monoclinic Mg₃Zn₂O₅ [No. 12]; DFT-PBE (remark: without LO-TO splitting); top zone-centre optical mode: 547 cm-1
TaWS4 [P-6m2], Nb substituting for Ta, under +1% of biaxial strain in the (0001) plane, 1 in 4; PET-OMat-S (machine-learned potential) (remark: doubtful: it includes the strain energy of another functional's geometry); energy of substitution: 0.1 eV
wurtzite CdSe [P63mc], (10-10) surface, 7.5 Å film; optB88-vdW (remark: doubtful: it includes the strain energy of another functional's geometry); surface energy per unit area: 0.4 J/m^2
beta-tin Si [No. 141], (001) surface, 6.6 Å film; DFT (r2SCAN); N(E) within ~0.4 eV of E_F: 0.375 states/eV per atom
tetragonal CaFe₂PAs [No. 107], (100) surface, 7.8 Å film; DFT-PBE (remark: doubtful); mean nearest-neighbour distance: 2.334 angstrom; slab thickness between the outermost nuclei: 6.343 angstrom; shortest interatomic contact: 2.095 angstrom
trigonal Ga₂Al₄AsPSb₄ [No. 156]; DFT (LDA) (remark: doubtful: it includes the strain energy of another functional's geometry); enthalpy of formation: -0.2 eV atom⁻¹
trigonal PtNiAl₃ [No. 156]; DFT (r2SCAN); N(E) within ~0.4 eV of E_F: 0.219 states/eV per atom
monoclinic HfTi [No. 5], (100) surface, 6.6 Å film; DFT-PBEsol; WF: 3.8 eV
Zr2Sn2SSe7 [Cm]; PBE+D3(BJ); average spacing between neighboring layers: 5.958 angstrom
rutile-type ZrO2 [P42/mnm], (100) surface, 9.7 Å film; MS2; ionization potential: 7.6 eV
rhombohedral Bi₂Te₃ [No. 166]; PBE+D3; mean atomic volume: 34 Å3/atom [expt.: volume = 33.87 Å³/atom (diffraction)]
monoclinic Y₂CdZrO₆ [No. 14], (001) surface, 11.5 Å film; DFT-PBE; surface energy per unit area: 1.1 J/m^2
Sc, (111) film, about 8 Å thick, with Zr for the outermost Sc; DFT-PBEsol; WF: 4.3 eV
monoclinic W₂Se₃S [No. 8], freestanding sheet, 1 layer; DFT (LDA); E_vac − E_CBM: 3.9 eV
NiAs-type BiNi; DFT-PBEsol; calculated electronic band gap: 0.0 eV [expt.: band gap = 0 eV (B8_1, a metal, no gap)]
monoclinic LaIr₃ [No. 12], neutral Ir-on-La antisite defect (Ir_La) (16-fold site), 36-atom cell; DFT-PBEsol; average outward movement of the atoms coordinating the defect site: -0.073 angstrom; largest atomic shift in the host crystal: 0.214 angstrom
Hf7TiC4N4 [Pmm2], W substituting for Hf (site 5 of 5), 1 in 14; DFT-PBE; N(E) within ~0.4 eV of E_F: 0.252 states/eV per atom
w-AlN, (10-10) surface, 5.4 Å film; HSE06@PBE; E_vac − E_CBM: 2.8 eV [expt.: AlN (wurtzite, P63mc): electron affinity = 1.9 eV (298 K)]
hexagonal Rh₃CuPd₂ [No. 189]; DFT-PBE; theoretical density: 11.32 g/cm³; mean nearest-neighbour distance: 2.691 angstrom; cell length a: 4.700 angstrom; lattice constant c: 4.486 angstrom; mean bond length at the Cu site for 12-fold coordination: 2.718 angstrom; mean bond length at the Pd site for 12-fold coordination: 2.729 angstrom
Sn3N4 [P31c], Ge substituting for Sn (site 1 of 2), 1 in 12; SevenNet-0+D3(BJ) (machine-learned potential); energy of substitution: -0.6 eV
monoclinic NaMnO₂ [No. 13], substitutional Mg impurity at the Na site (Mg_Na), 1 in 8; DFT-PBE; energy of substitution: -0.2 eV
tetragonal Li₅ScN₂Te [No. 123], neutral Sc self-interstitial (Scᵢ), 36-atom cell, from the pure elements; DFT (LDA); formation energy: -0.7 eV
rhombohedral B₄C [No. 166], substitutional Ga impurity at the C site (Ga_C) (2-fold site), 1 in 12; DFT-PBEsol (remark: doubtful); net magnetic moment of the simulation cell (spin only): 0.106 μ_B; maximum site-projected spin moment: 0.011 μ_B
orthorhombic FeTe₂, (010) surface, 12.3 Å film; DFT (LDA) (remark: doubtful); N(E) within ~0.2 eV of E_F: 0.797 states/eV per atom